Simulation summary

HSE06 hybrid DFT gives ordered Ge₂.₅Si₀.₅N₄ in F4̄3m (under biaxial strain of -0.75% in the (111) plane) a computed E_gap of 3.3 eV.
HSE06 hybrid DFT predicts that NbCr3C4 in Pm-3m has a computed E_gap of 0.0 eV.
HISS predicts that FePd₃ in R3̄m has a computed E_gap of 0.0 eV. Experiment gives FePd3 (Pm-3m) a band gap of 0 eV (a metal, no gap).
TM predicts that Cs2AgBiBr6 in Fm-3m (at 4 GPa) has an average volume per atom of 32 Å3/atom.
optB86b-vdW gives Ti₂CSi MAX phase (under biaxial strain of +0.5% in the (0001) plane) (remark: doubtful) a DOS within ~0.2 eV of EF of 0.392 states/eV per atom.
HSE06 hybrid DFT predicts that Mg₂ScPd₂ in C2/m (uniaxially strained by +0.8% along [001]) has an E_strained − E_unstrained of 0.100 meV per atom and a uniaxial stress (+ tensile, − compressive) of 0.070 GPa.
SevenNet-l3i5 (machine-learned potential) gives Sc₅Co₄Ni in P4/mmm an E_form of -0.4 eV atom⁻¹.
rSCAN gives VNi₆Bi in P4/mmm ((001)-plane biaxial strain: -3%, cell clamped out of plane) (remark: doubtful: the average over energy may be far from the value at the Fermi level itself, and can even change the other way) a DOS within ~0.2 eV of EF of 0.697 states/eV per atom.
GGA-PBEsol predicts that Cu₅AuGa₂ in I4/mmm has a computed E_gap of 0.0 eV.
GGA-PBEsol gives BeSnPAs in I2₁2₁2₁ (remark: without LO-TO splitting) a maximum zone-center phonon frequency (no LO-TO splitting) of 564 cm-1.
HSE06 hybrid DFT gives YCo₂Sn in Fm3̄m (remark: doubtful) an E_form of -0.5 eV atom⁻¹.
PET-MAD-S 1.6 (machine-learned potential) predicts that CsK₂Ac₃Te₆ in C2/m has an E_form of -1.7 eV atom⁻¹.
PET-OMAD-S (machine-learned potential) gives AuSnBi in F4̄3m a lowest optical phonon frequency at Γ (imaginary shown as negative) of 83.32 cm-1.
mBEEF predicts that Cs₂Sr₂PBi in P4mm (under biaxial strain of +1.5% in the (100) plane) has an average volume per atom of 46 Å3/atom.
HSE06 hybrid DFT gives CdLa₂VO₆ in R3̄ an average volume per atom of 13 Å3/atom.
DFT-LDA gives Pb3O4 in Pbam (remark: doubtful: it includes the strain energy of another functional's geometry) an E_form of -1.3 eV atom⁻¹. Experimentally, Pb3O4 (red lead, P42/mbc) has a formation enthalpy of -171.7 kcal/mol, or -1.064 eV/atom (298 K).
EAM (force field) predicts that TaPt₅ in C2/m (under biaxial strain of +1.5% in the (001) plane) has an E_strained − E_unstrained of 2.594 meV per atom and an average in-plane normal stress (+ tensile, − compressive) of 1.616 GPa.
HSE06+D3(BJ) predicts that AsP₇ in P1 (remark: doubtful: it includes the strain energy of another functional's geometry) has an E_form of 0.0 eV atom⁻¹.
DFT-LDA predicts that B8 magnesium telluride (+4.5% shear deformation between [11̄00] and [112̄0]) has an E_strained − E_unstrained of 3.720 meV per atom and a shear stress of 1.061 GPa.
r2SCAN+D3(BJ) gives ordered HfAuIn₀.₂₅Ga₀.₇₅ in P4̄3m (under 1 GPa) an average volume per atom of 20 Å3/atom.
SOGGA gives B2 PdCu in Pm-3m a computed E_gap of 0.0 eV. When it is measured, the band gap is 0 eV (metallic, no gap).
SCAN0 predicts that wurtzite indium(III) arsenide in P6₃mc (uniaxially strained by -0.8% along [0001]) has a computed E_gap of 1.4 eV. Measurements on InAs (wurtzite, P63mc) find a band gap of 0.44 eV (nanostructure, 300 K, polarized photocurrent spectroscopy).
optB88-vdW predicts that vanadium aluminum carbide MAX phase (remark: without LO-TO splitting) has a maximum zone-center phonon frequency (no LO-TO splitting) of 689 cm-1.
r2SCAN meta-GGA gives Ti₂VPt in P4/mmm (keeping the Hf₂VPt lattice) a DOS within ~0.2 eV of EF of 1.162 states/eV per atom, an average Fermi velocity of 3.133 10⁵ m/s, a polarization-averaged intraband plasma energy of 4.726 eV, an intraband plasma frequency ωp (E ∥ ab) of 5.270 eV, a Drude plasma frequency for light polarized along c of 3.385 eV and a ρ0λ averaged over transport directions of 8.761 10⁻¹⁶ Ω m².